A neutral In vacancy in rhombohedral AlInO3 (#155) (supercell size: 40 atoms) was studied in WC, where its net spin moment of the cell equals 3 μB and its largest spin moment on one atom equals 0.457 μB.
rhombohedral ordered InSe0.5S0.5 (#160) was studied in PBEsol+D3(BJ), where its hole mass (harmonic mean over directions) equals 0.186 m_e.
Within PBE, the (11-20) surface of In4GaAs2Sb3 (R3m) (6.7 Å film) is found to have an ionization energy of 4.60 eV.
the orthorhombic C2Hf2N3Zr3 (010) surface (#71) (9.1 Å slab) was studied in PBEsol, where its surface energy equals 1.69 J/m2.
Within PET-OMat-S (machine-learned potential), β-tin(IV) nitride is found to have a volume of 17.1 Å³/atom.
Within r2SCAN, a Ti-on-Mo substitution in hexagonal MoN2Nb (#187) (sublattice concentration 1/9) is found to have a substitution energy of -4.42 eV.
rhombohedral ScAlO3 (scandium aluminate) (#161) was studied in PBEsol (remark: doubtful), where its mean electron effective mass equals 2.74 m_e.
Within PBE, orthorhombic Co4Cu5NiPt2 (#25) is found to have a net magnetic moment of 0.65 μB/atom.
SnMoS2Se2 (Pm) was studied in PBEsol, where its density of states within about 0.2 eV of the Fermi level equals 0.371 states/eV per atom.
Within rVV10, monoclinic ordered Sn0.5Ge0.5F2 (#4) is found to have a volume of 16.5 Å³/atom.
Within SCAN, a nanosheet of β-gallium(II) selenide (#194) (number of layers: 3) is found to have an electron affinity of 3.88 eV. Measurements on GaSe (phase not stated) find an electron affinity of 3.35 eV.
Within PBEsol, Ce substituting for Si (site 2 of 3) in Ge3Si3N8 (Pm) (1 in 6) is found to have a lattice constant a of 8.083 Å, a lattice constant b of 3.067 Å, a lattice constant c of 7.965 Å, a mean distance from the doped site to its 4 nearest neighbours of 2.110 Å and a change in volume per atom of 6.880 %.
the monoclinic Al3Cu (010) surface (#12) (4.2 Å slab) was studied in EAM (force field), where its surface energy equals 1.34 J/m2.
Within PBEsol, the tetragonal Te8WZr (100) surface (#89) (13.0 Å slab) is found to have a work function of 4.77 eV.
The (010) surface of Sc5InN6 (Cmmm) (6.8 Å film) was studied in PBE, where its ionization energy equals 3.81 eV.
A neutral P vacancy in trigonal AsMg2PZn (#156) (supercell size: 30 atoms) was studied in PBE, where its mean outward shift of the defect site's first shell of neighbours equals -0.015 Å and its largest shift of a host atom equals 0.315 Å.
Within PBEsol, an Au-on-Cd substitution (next to 1 S and 3 Se) in trigonal ordered CdS0.5Se0.25Te0.25 (#156) (sublattice concentration 1/16) is found to have a lattice constant a of 4.234 Å, a lattice constant c of 14.09 Å and a change in volume per atom of -0.950 %.
The (11-20) surface of InGaSbAs (R3m) (8.6 Å film) was studied in PBE+D3(BJ), where its ionization energy equals 4.70 eV.
tetragonal TiF4 (titanium tetrafluoride) (#139) was studied in PBE+D3(BJ), where its highest zone-centre vibration of the computed cell equals 719.6 cm⁻¹.
rhombohedral AlInMgO4 (#160) was studied in HSE06@PBE, where its theoretical widest gap near the Fermi level equals 4.267 eV and its theoretical gap between filled and empty levels equals 4.267 eV.
the tetragonal ordered Mg0.5Zn0.5O (110) surface (#123) (12.7 Å slab) was studied in PBEsol+D3(BJ), where its theoretical smallest direct gap equals 2.922 eV. In experiments on Mg0.5Zn0.5O (alloy, P63mc), the band gap is 4.5 eV (film).
Within vdW-DF-cx, the fcc palladium (001) surface (11.7 Å slab) is found to have a work function of 5.16 eV. In the lab, Pd (Fm-3m) shows a work function of 5.22 eV (polycrystal, photoelectric effect).
the monoclinic ordered In0.8Al0.2P0.4As0.6 (100) surface (#5) (14.0 Å slab) was studied in PBEsol, where its ionization energy equals 4.44 eV.
Within PBE, trigonal ordered Zn0.5Hg0.5S0.5Te0.375Se0.125 (#156) is found to have a formation energy of -0.35 eV/atom.
Within PBE+D3(BJ), a nanosheet of rhombohedral ordered ZrNCl0.5Br0.5 (#160) (1-layer slab) (remark: doubtful) is found to have an ionization energy of 6.33 eV.
Within r2SCAN, thortveitite-type copper(II) pyrophosphate is found to have a largest spin moment on one atom of 0.726 μB.
Within PBE, neutral antisite Ga on the In sublattice in hexagonal ordered InGa0.5Al0.5O3 (#187) (relative to the pure elements, supercell of 30 atoms) is found to have a formation energy of -0.36 eV.
monoclinic ordered Sn0.5Ge0.5BiSbTe4 (#12) was studied in LDA, where its theoretical band gap equals 0.00 eV.
W6Ta (P-1) was studied in r2SCAN, where its density of states within about 0.4 eV of the Fermi level equals 0.354 states/eV per atom.
Within PBEsol+D3, a nanosheet of hexagonal ordered InTe0.5Se0.5 (#186) (number of layers: 2) (remark: doubtful) is found to have an ionization energy of 4.96 eV.
Within MACE-MPA-0 (machine-learned potential), cubic ordered Mg0.75Zn0.25O (#221) is found to have a shear modulus (Hill average) of 99.89 GPa, a Young's modulus (Hill average) of 247.1 GPa, an energy of mixing from ZnO and MgO in the Fm-3m structure of -6.929 meV/atom, a Poisson's ratio (Hill average) of 0.237, a longitudinal speed of sound in a polycrystal of 8.218 km/s and a transverse speed of sound in a polycrystal of 4.826 km/s.
Within PBE, monoclinic Cs2LaTe6YZn2 (#12) is found to have a mean electronic relative permittivity of 6.303 and a long-wavelength refractive index (mean over directions) of 2.511.